C22H14N2 (P21/c): calculated and measured properties

Volume
- calculated, r2SCAN+D3(BJ): 9.056 Å³/atom
- calculated, r2SCAN+rVV10: 9 Å³/atom
- calculated, PET-MAD-S 1.6+D3(BJ) (machine-learned potential): 9.138 Å³/atom
- calculated, HSE06+D3(BJ): 9.145 Å³/atom
- calculated, HSE06+D3: 9.288 Å³/atom
- calculated, rVV10: 9.111 Å³/atom
- calculated, MACE-MPA-0+D3(BJ) (machine-learned potential): 9.395 Å³/atom
- calculated, PBEsol+D3: 8.609 Å³/atom
- calculated, LDA: 8.495 Å³/atom
- calculated, r2SCAN+D3(BJ)-ATM: 9.161 Å³/atom
- calculated, BEEF-vdW: 10.25 Å³/atom
- experiment: 9.59 Å³/atom (293 K, diffraction)